Calculated properties

* ZnSb4(NH3)6S7 (space group P-1), (001) face: band alignment in G0W0 (on r2SCAN's bands) (remark: from the mean of two faces 0.8 eV apart) G₀W₀ ionisation potential (IP) 6.26 eV, G0W0 electron affinity 3.33 eV
* Zr4TaN4 (space group I4/m), (310) face: r2SCAN+rVV10 surface energy per unit area 2.00 J m-2
* Sr12Al14O33 (space group I-4), point defect N(O): the study of a defect (r2SCAN, against HSE06's band edges, with one trapped carrier's self-interaction removed) defect formation energy at mid-gap under the most favorable growth conditions 0.98 eV
* CoNi7Si8 (space group P-1), (02-1) face, without spin polarization: DFT-PBEsol work function Φ 5.00 eV
* In7Te10 (space group R32): r2SCAN with spin-orbit coupling bandgap computed using r2SCAN with SOC 1.26 eV
* SrCa6O(PO4)4 (space group R-3m): DFT-r2SCAN bulk elastic modulus 99 GPa
* ferroelectric LiTaO3: DFT-HSE06 calculated direct band gap 5.49 eV; vs measured: smallest direct gap = 4.9 eV (298 K)
* CaAg2Te2 (space group Pnma), (111) face: r2SCAN+rVV10 surface energy per unit area 0.47 J m-2
* NaScHfO4 (space group Pmc21), (010) face: r2SCAN+rVV10 semilocal EA 1.99 eV, ionization potential (semilocal DFT) 6.67 eV
* Y4CuS3 (space group Cmmm): DFT-r2SCAN formation enthalpy -1.75 eV atom⁻¹
* V3MoO6 (space group R3), (11-20) face: r2SCAN+U+rVV10 surface energy per unit area 1.91 J m-2
* CrP3O9 (space group P-6c2), neutral point defect V(Cr): r2SCAN+U vacancy-induced change in total magnetic moment 0.08 Bohr magnetons
* MgZrO3 (space group R3c), point defect Lu(Zr): r2SCAN, against HSE06's band edges acceptor charge transition level referenced to the VBM 1.30 eV
* Pb8Zr7WO24 (space group Pm-3m): r2SCANh volume per atom 14.1 Å3/atom
* CaHf15O31 (space group P1): DFT-HSE06 calculated energy band gap 4.89 eV
* SbSiTe3 (space group R-3): DFT-HSE06 calculated energy band gap 0.93 eV; vs measured: band gap = 0.6 eV (powder, optical absorption edge)
* MgAl2Se4 (space group R-3m): DFT-HSE06 calculated energy band gap 2.00 eV
* Ho2Nb3Si4 (space group Pnma), (101) surface: DFT-r2SCAN surface energy per unit area 1.92 J m-2
* YbBi2 (space group Cmcm): r2SCAN+rVV10 magnetic moment per atom 0.00 μ_B/atom
* Nb6Co16Ge7 (space group Fm-3m), (110) surface: DFT-r2SCAN (remark: on the Co side of (110), with the saddle 0.63 eV below the gas) dissociative adsorption barrier of gas-phase H2O (r2SCAN) 0.00 eV
* Li2SnSiS4 (space group I-42m), (211) face: DFT-r2SCAN surface energy per unit area 0.37 J m-2
* Dy2Co2I (space group P63/mmc): DFT-r2SCAN shear modulus G 31 GPa, modulus of elasticity in tension 80 GPa
* BiTeSe3 (space group P1): r2SCAN+rVV10 theoretical density 5.96 g cm⁻³, decomposition energy ΔEd (compound minus competing phases) 71 meV per atom, cohesive energy (E_coh) 2.79 eV atom⁻¹
* VFe4Co (space group P4/mmm): DFT-r2SCAN bulk elastic modulus 166 GPa
* HfCoNi (space group Imma): DFT-r2SCAN formation enthalpy -0.34 eV atom⁻¹
* Cd2GeP4 (space group Pnma), (001) face: RPBE energy of oxygen adsorption with the revised Perdew–Burke–Ernzerhof (RPBE) functional 0.18 eV, RPBE adsorption energy of CO -0.04 eV, ΔE_O* − ΔE_CO* from RPBE 0.23 eV
* PbBi8Ge5O24 (space group I-4): DFT-r2SCAN theoretical density 7.24 g cm⁻³, decomposition energy ΔEd (compound minus competing phases) 25 meV per atom, cohesive energy (E_coh) 4.36 eV atom⁻¹
* Mg11Zn24BeO36 (space group Fmm2), (100) face: DFT-r2SCAN surface energy per unit area 1.18 J m-2
* CaGe4O9 (space group C2): DFT-HSE06 magnetic moment per atom 0.00 μ_B/atom
* Ba3Bi2O6 (space group I4/mmm): DFT-r2SCAN (001) surface energy (lowest-energy termination) 0.699 J m-2
* Nb6FeRh (space group Pm-3): DFT-r2SCAN volume per atom 16.9 Å3/atom
* LiHf3As4 (space group Pm-3m): DFT-r2SCAN formation enthalpy -1.01 eV atom⁻¹